Simulation summary

AgOF in C2/m, (010) surface, 4.8 Å film; HISS (remark: doubtful: the cells may be in different spin or electronic states, so their differences needn't come from the stated change); computed band gap: 1.00 eV
ordered GeS₀.₅Te₀.₅ in Pmc2₁, no. 26, atomically thin sheet, 4-layer; HSE; computed band gap: 0.74 eV
Co3Pt3Ni2 in Immm; HSE; computed band gap: 0.00 eV
TiRuSi(010) slab in Pnma, no. 62, t_film = 3.9 Å; r²SCAN; computed band gap: 0.00 eV
ZrCoSi₃(100) slab in Cmmm, no. 65, t_film = 7.6 Å; HSE; computed band gap: 0.00 eV
LaTa2Fe3 in P4/mmm, (110) surface, 6.4 Å film; HISS; computed band gap: 0.00 eV
VGe₂ in Fmmm, no. 69; mBEEF; computed band gap: 0.00 eV
V₃W₅ in P4/mmm, no. 123; GAM; computed band gap: 0.00 eV
Rb2ZrBr6, (111) film, about 12 Å thick (on the ordered crystal's own axes); GGA-PBEsol; computed band gap: 2.74 eV
CaMgF4, (001) film, about 8 Å thick (on the ordered crystal's own axes); HSE; computed band gap: 7.99 eV
Hf₂VSnS₈ in P2/m, no. 10, atomically thin sheet, 2-layer; HISS; computed band gap: 1.27 eV
ordered PbTe₀.₅Se₀.₅ in Pmmm, no. 47; HSE; computed band gap: 0.75 eV; vs lab value: PbTe0.5Se0.5 (alloy, Fm-3m): band gap 0.3 eV (300 K, optical gap)
Cd₄ZnHgTe₆ in P1, no. 1; HSE; computed band gap: 1.29 eV
MnCo5Ga4 in P4/mmm, (110) surface, 8.0 Å film; HSE; computed band gap: 0.00 eV
Li4Tl2ICl5 in I-42m; HISS; computed band gap: 4.78 eV
RuInPb in Imma, no. 74; r²SCAN; computed band gap: 0.00 eV
δ-Pd₂Al₃(101̄0) slab, t_film = 18.2 Å; HSE; computed band gap: 0.00 eV
Sc₃Ag₂Ga₄(001) slab in C2/m, no. 12, t_film = 7.3 Å; HSE; computed band gap: 0.00 eV
Ag₇In₃(110) slab in C2/m, no. 12, t_film = 8.1 Å; HISS; computed band gap: 0.00 eV
TaPdZn2 in P4/mmm, (110) surface, 4.1 Å film; HSE12; computed band gap: 0.00 eV
TiPd2In in Fm-3m, (110) surface, 11.2 Å film; HISS+SOC; computed band gap: 0.00 eV
Ir₃CoSi₂(110) slab in Pmc2₁, no. 26, t_film = 6.9 Å; HSE; computed band gap: 0.00 eV
ordered Ga₀.₅In₀.₅Sb₀.₅As₀.₅ in P1, no. 1; DFT-LDA; computed band gap: 0.00 eV
TiSiO₄ in P2₁/c, no. 14; HISS; computed band gap: 4.04 eV
CsHSe, (100) film, about 10 Å thick (on the ordered crystal's own axes), with Tl for the outermost Cs; PBEsol+D3(BJ); computed band gap: 2.25 eV
CaMgAg₅ in I4̄m2, no. 119; rVV10; computed band gap: 0.00 eV
Rh₃In in Pmmn, no. 59; r2SCAN+SOC; computed band gap: 0.00 eV
Lu₂Si₂O₇(010) slab in P2₁/c, no. 14, t_film = 10.6 Å; vdW-DF2; computed band gap: 3.78 eV; vs lab value: bulk Lu2Si2O7 (C2/m): optical gap 7.15 eV (10 K, exciton peak in synchrotron VUV luminescence excitation)
Pb3Sn2S3Se2 in I4mm, (110) surface, 11.8 Å film; GAM; computed band gap: 1.33 eV
Hf4Zr4MoW3Ir4 in P-43m; HSE; computed band gap: 0.00 eV
Ag8In2Sn in C2/m, (110) surface, 8.1 Å film; HSE; computed band gap: 0.00 eV
KNOF2 in Pnma, (100) surface, 3.4 Å film; HSE; computed band gap: 5.52 eV